Computed values

- Ba<sub>2</sub>InGa<sub>3</sub> (#8): DFT-PBEsol (remark: without LO-TO splitting) highest zone-center phonon frequency 163 cm-1
- zinc-blende AlAs (F-43m), -1.5% biaxial strain in the (001) plane: DFT-r2SCAN (remark: without LO-TO splitting) highest zone-center phonon frequency 368 cm-1; vs expt.: unstrained AlAs (zinc blende, F-43m): highest zone-centre phonon = 363 cm⁻¹ (Raman)
- PtCd<sub>5</sub> (#189): PET-OMat-S (machine-learned potential) (remark: without LO-TO splitting) highest zone-center phonon frequency 146 cm-1
- AlSc2In (Pmmm), on the lattice of MgSc2In: DFT-HSE06 (remark: without LO-TO splitting) highest zone-center phonon frequency 227 cm-1
- Ag2CuAl (Pmmm): DFT-HSE06 (remark: without LO-TO splitting) highest zone-center phonon frequency 227 cm-1
- Sc<sub>2</sub>N (#141): DFT-PBEsol (remark: without LO-TO splitting) highest zone-center phonon frequency 481 cm-1
- TaVSn<sub>2</sub> (#107): DFT-PBEsol (remark: without LO-TO splitting) highest zone-center phonon frequency 224 cm-1
- Sn<sub>5</sub>Si<sub>3</sub> (#6): DFT-PBEsol (remark: without LO-TO splitting) highest zone-center phonon frequency 338 cm-1
- PbNbO3 (Pm-3m): DFT-r2SCAN (remark: without LO-TO splitting) highest zone-center phonon frequency 539 cm-1
- Ga<sub>2</sub>STe<sub>2</sub> (#44), at 2 GPa: DFT-PBEsol (remark: without LO-TO splitting) highest zone-center phonon frequency 366 cm-1
- TiSnPtS<sub>6</sub> (#146), +2.4% biaxial strain in the (0001) plane, other dimensions held: r2SCAN+D3(BJ) (remark: doubtful: the cells may differ in a second way, such as a distortion that only some of them made, so their differences needn't come from the stated change; without LO-TO splitting) highest zone-center phonon frequency 323 cm-1
- Nb2PtAl3 (Cmmm): DFT-r2SCAN (remark: without LO-TO splitting) highest zone-center phonon frequency 343 cm-1